{"formula": "YSc₂InN₄", "sg": "I4̄m2", "case": "under biaxial strain of -1% in the (001) plane", "xc": "DFT (PBE)", "lattice parameter along the a axis [Å]": 4.632, "lattice parameter c [Å]": 9.405, "theoretical density [g cm⁻³]": 5.755, "mean nearest-neighbour distance [Å]": 2.267, "shortest center-to-vertex distance in the N coordination polyhedron [Å]": 2.228, "longest N–X distance (X = first-shell neighbor) [Å]": 2.474}
{"formula": "LuScO₂Br₂", "sg": "P4mm", "case": "under biaxial strain of -3.6% in the (001) plane", "xc": "PBE+D3(BJ)", "remark": "without LO-TO splitting", "highest Γ-point phonon frequency [cm-1]": 640}
{"formula": "Al₄Te₂SeS", "sg": "P3m1", "xc": "PBE+D3(BJ)", "wavenumber of the lowest-lying optical phonon at the Brillouin zone centre (negative if imaginary) [cm-1]": 22.88}
{"formula": "Mg₃Be₃Zn₂S₈", "sg": "C2/m", "case": "external pressure of 2 GPa", "xc": "DFT (PBE)", "lattice parameter along the a axis [Å]": 24.22, "b-axis length [Å]": 3.441, "lattice parameter c [Å]": 6.536, "theoretical density [g cm⁻³]": 3.020, "mean nearest-neighbour distance [Å]": 2.254, "shortest center-to-vertex distance in the Mg coordination polyhedron [Å]": 2.424}
{"formula": "willemite-II trisilicon tetranitride", "case": "+3% biaxial strain parallel to (001), zero out-of-plane strain", "experimental value": "unstrained Si3N4 (amorphous): band gap 5.0 eV (stoichiometric)", "xc": "DFT (PBE)", "calculated VBM–CBM gap [eV]": 3.8}
{"formula": "CdZn3S3Se", "sg": "Cm", "xc": "DFT (r2SCAN)", "remark": "without LO-TO splitting", "highest Γ-point phonon frequency [cm-1]": 324}
{"formula": "In₂Ga₃Sb₅", "sg": "Imm2", "case": "uniaxially strained by -1.2% along [100]", "xc": "DFT (r2SCAN)", "strain energy [meV/atom]": 1.105, "uniaxial stress (tension positive) [GPa]": -0.918}
{"formula": "SnSi₂C₃", "sg": "P3m1", "xc": "DFT (PBE)", "remark": "without LO-TO splitting", "highest Γ-point phonon frequency [cm-1]": 850}
{"formula": "InGaZnO4", "sg": "R3m", "experimental value": "InGaZnO4 (R-3m): band gap 3.27 eV (powder, optical gap)", "xc": "hybrid DFT (HSE06)", "calculated direct gap E_g,dir [eV]": 2.971}
{"formula": "Zr₂N₂ClBr", "case": "sheet", "xc": "HSE06@PBE", "remark": "doubtful", "IP [eV]": 7.0}
{"formula": "SrCaPI", "sg": "Pmm2", "case": "external pressure of 4.5 GPa", "xc": "MACE-MPA-0 (machine-learned potential)", "mean atomic volume [Å3/atom]": 37}
{"formula": "Sn₃As₄", "sg": "P6₃/m", "xc": "DFT (LDA)", "mean atomic volume [Å3/atom]": 31}
{"formula": "BiSb₅Te₆", "sg": "P3m1", "case": "uniaxially strained by -0.5% along [112̄0]", "xc": "PBE+D3(BJ)", "strain energy [meV/atom]": 0.132, "uniaxial stress (tension positive) [GPa]": -0.271}
{"formula": "Pb₃SnTi₂O₉", "sg": "Cm", "case": "uniaxially strained by -1% along [010]", "xc": "PBE0", "remark": "doubtful: the cell may not be fully relaxed", "calculated VBM–CBM gap [eV]": 4.3}
{"formula": "KLiTa₂O₆", "sg": "R32", "xc": "DFT (PBEsol)", "wavenumber of the lowest-lying optical phonon at the Brillouin zone centre (negative if imaginary) [cm-1]": -155.9}
{"formula": "W₃Mo₂", "sg": "C2/m", "case": "under biaxial strain of -1.6% in the (001) plane", "xc": "DFT (PBEsol)", "average DOS within approximately ±0.2 eV of the Fermi level [states/eV per atom]": 0.522, "strain energy [meV/atom]": 14.97, "average in-plane stress (σ_xx + σ_yy)/2 (tensile > 0) [GPa]": -9.595}
{"formula": "cubic strontium manganese trioxide", "case": "lattice parameters set to SrVO₃ values", "xc": "DFT (PBEsol)", "mean nearest-neighbour distance [Å]": 2.066, "Mn-site bond length averaged over the 6 nearest neighbours [Å]": 1.908}
{"formula": "RbKAs₂F₁₂", "sg": "P1̄", "xc": "DFT (PBEsol)", "electron effective mass [m_e]": 0.88}
{"formula": "ScInSi2O7", "sg": "C2", "case": "+1% uniaxial strain along [010]", "xc": "MACE-MPA-0 (machine-learned potential)", "mean atomic volume [Å3/atom]": 12}
{"formula": "W₂Mo₅CrN₈", "sg": "Pm", "xc": "DFT (PBEsol)", "shortest center-to-vertex distance in the Mo coordination polyhedron [Å]": 2.097, "longest Mo–X distance (X = first-shell neighbor) [Å]": 2.213}
{"formula": "NbSnS4", "sg": "P-6m2", "xc": "rVV10", "wavenumber of the lowest-lying optical phonon at the Brillouin zone centre (negative if imaginary) [cm-1]": -58.78}
{"formula": "Mo₃Fe₃AlGe", "sg": "Pm", "case": "under biaxial strain of +1.6% in the (010) plane", "xc": "DFT (PBEsol)", "magnetic moment [μB per atom]": 0.8}
{"formula": "ScGa3O6", "sg": "Cm", "case": "+3% biaxial strain in the (001) plane, other dimensions held", "xc": "PET-OMAD-S (machine-learned potential)", "strain energy [meV/atom]": 15.42, "average in-plane stress (σ_xx + σ_yy)/2 (tensile > 0) [GPa]": 6.805}
{"formula": "Ti₄WC₅", "sg": "R3̄m", "case": "uniaxially strained by +2% along [0001]", "xc": "SevenNet-0 (machine-learned potential)", "strain energy [meV/atom]": 3.331, "uniaxial stress (tension positive) [GPa]": 5.228}